{"formula": "Ag₂CeK₂S₄", "sg": "C2/m", "case": "-1.5% uniaxial strain along [001]", "xc": "PET-OMat-S+D3(BJ) (machine-learned potential)", "mean atomic volume [Å³ per atom]": 23.5}
{"formula": "Pd6Au5In", "sg": "P2/m", "xc": "r2SCAN", "remark": "without LO-TO splitting", "ω_max(Γ) [cm⁻¹]": 184}
{"formula": "Nb₄O₅", "sg": "P4₂/nmc", "xc": "PBEsol", "mean atomic volume [Å³ per atom]": 11.6, "experimental value": "volume 11.83 Å³/atom (diffraction)"}
{"formula": "Co₂Ge₃Ni₅Si", "sg": "P3m1", "xc": "r2SCAN", "formation energy from the elements [eV/atom]": -0.18}
{"formula": "CrP2", "sg": "P63/mmc", "xc": "r2SCAN", "calculated VBM–CBM gap [eV]": 0.34}
{"formula": "Cu₂Si₄VZr", "sg": "P4mm", "xc": "PET-OMat-S (machine-learned potential)", "min. optical phonon freq. at Γ (imag. as negative) [cm⁻¹]": 134.4}
{"formula": "GaMn₄Nb₄Ni₄Tl₃", "sg": "P-43m", "xc": "WC", "remark": "not the ground state", "magnetization M [μB/atom]": 0.49}
{"formula": "AgB₂LiS₄", "sg": "I-4", "case": "+2.25% shear strain between [110] and [001]", "xc": "TPSSh", "calculated VBM–CBM gap [eV]": 2.77}
{"formula": "Co₂Ge₄Ti₃", "sg": "C2/m", "xc": "HSE06", "formation energy from the elements [eV/atom]": -0.36}
{"formula": "CoIrTaZn", "sg": "F-43m", "xc": "PBEsol", "mean density of states in a window of roughly ±0.2 eV centred on EF [states/eV per atom]": 0.458, "mean Fermi speed [10⁵ m/s]": 3.208, "spin polarization near EF [%]": 38.84, "Voigt–Reuss–Hill shear modulus [GPa]": 67.88, "Hill Young's modulus EH [GPa]": 186.4, "elastic constant C11 [GPa]": 282.4}
{"formula": "AuS₂V", "sg": "R-3m", "case": "at 10 GPa", "xc": "PET-MAD-S 1.6 (machine-learned potential)", "mean atomic volume [Å³ per atom]": 15.8, "experimental value": "AuS2V (P63/mmc) at ambient pressure: volume 16.49 Å³/atom (diffraction)"}
{"formula": "NbS₄W", "sg": "P2/m", "xc": "r²SCAN+rVV10", "mean atomic volume [Å³ per atom]": 18.9}
{"formula": "C₆H₁₀Te₆", "sg": "C2", "case": "at 6 GPa", "xc": "r²SCAN+rVV10", "mean density of states in a window of roughly ±0.4 eV centred on EF [states/eV per atom]": 0.149}
{"formula": "Pb5GeO8", "sg": "P-1", "xc": "MVS", "direction-averaged hole mass mh (harmonic mean) [mₑ]": 1.260, "median optical transition energy E_med [eV]": 5.898}
{"formula": "α-Ti", "case": "-0.5% biaxial strain in the (11-20) plane", "xc": "r²SCAN-L", "calculated VBM–CBM gap [eV]": 0.00, "experimental value": "unstrained Ti (P63/mmc): band gap 0 eV (a metal, no gap)"}
{"formula": "BiInZr₄", "sg": "Cmmm", "case": "+2% biaxial strain in the (100) plane", "xc": "MVS", "mean density of states in a window of roughly ±0.2 eV centred on EF [states/eV per atom]": 0.576}
{"formula": "AlH₆LiRb₂", "sg": "Fm-3m", "xc": "LAK", "mean atomic volume [Å³ per atom]": 13.3}
{"formula": "AgCoCuIr", "sg": "P3m1", "xc": "SevenNet-l3i5 (machine-learned potential)", "B0 [GPa]": 175}
{"formula": "PdAl", "sg": "Cmcm", "case": "on the lattice of AuAl", "xc": "LDA", "mean density of states in a window of roughly ±0.2 eV centred on EF [states/eV per atom]": 0.415, "mean Fermi speed [10⁵ m/s]": 7.907}
{"formula": "O₃RuTi", "sg": "R3c", "xc": "vdW-DF2", "electron effective mass m* [mₑ]": 1.87}
{"formula": "IrMnO₄", "sg": "P2/m", "case": "+2% biaxial strain in the (100) plane", "xc": "r²SCAN+rVV10", "remark": "doubtful", "mean atomic volume [Å³ per atom]": 11.2}
{"formula": "Cl₃In", "case": "sheet", "xc": "GLLB-SC", "remark": "doubtful", "direction-averaged hole mass mh (harmonic mean) [mₑ]": 1.639}
{"formula": "Cu₃Se₂", "sg": "R32", "case": "at 4 GPa", "xc": "r²SCAN+SOC", "mean density of states in a window of roughly ±0.2 eV centred on EF [states/eV per atom]": 0.808}
{"formula": "LaCu2BiO2Te2", "sg": "Cm", "xc": "SOGGA", "remark": "doubtful: it includes the strain energy of another functional's geometry", "formation energy from the elements [eV/atom]": -1.23}
{"formula": "LiO₈Sb₃", "sg": "C2/m", "xc": "SevenNet-0 (machine-learned potential)", "formation energy from the elements [eV/atom]": -1.31}
{"formula": "Al₅Pt₂Ti", "sg": "I4/mmm", "case": "-1.2% uniaxial strain along [100]", "xc": "PBEsol+DMFT", "largest lasting magnetic moment of any d shell in the paramagnetic regime [μB]": 0.116, "max. instantaneous d moment [μB]": 1.636, "quasiparticle mass renormalisation": 1.075}
{"formula": "MnNbZn₄", "sg": "F-43m", "case": "on the lattice of TiNbZn4", "xc": "vdW-DF", "mean density of states in a window of roughly ±0.2 eV centred on EF [states/eV per atom]": 0.572, "spin polarization near EF [%]": 44.58, "largest local spin magnetic moment μ_spin [μB]": 2.828}
{"formula": "Co₂Mg₃Mn", "sg": "P4/mmm", "case": "on the lattice of MnCo2Tl3", "xc": "PBEsol", "B0 [GPa]": 26}
{"formula": "As₃PRu₂", "sg": "Pm", "xc": "PET-MAD-S 1.6 (machine-learned potential)", "formation energy from the elements [eV/atom]": -0.49}
{"formula": "As₃AuO₈", "sg": "C2/m", "xc": "r2SCAN", "calculated Eg^dir [eV]": 1.154}
{"formula": "AlAsGaP", "sg": "P3m1", "case": "+3% biaxial strain in the (0001) plane, other dimensions held", "xc": "MS2", "direction-averaged hole mass mh (harmonic mean) [mₑ]": 0.205, "energy difference ΔE with respect to the unstrained lattice [meV atom⁻¹]": 23.38, "mean in-plane stress (negative in compression) [GPa]": 5.464}
{"formula": "HgPb₃Te₄", "sg": "P4/mmm", "xc": "PBEsol", "Voigt–Reuss–Hill shear modulus [GPa]": 18.22, "Hill Young's modulus EH [GPa]": 48.25, "elastic constant C11 [GPa]": 69.87, "elastic constant C12 [GPa]": 47.48, "elastic constant C13 [GPa]": 21.69, "elastic constant C33 [GPa]": 90.61}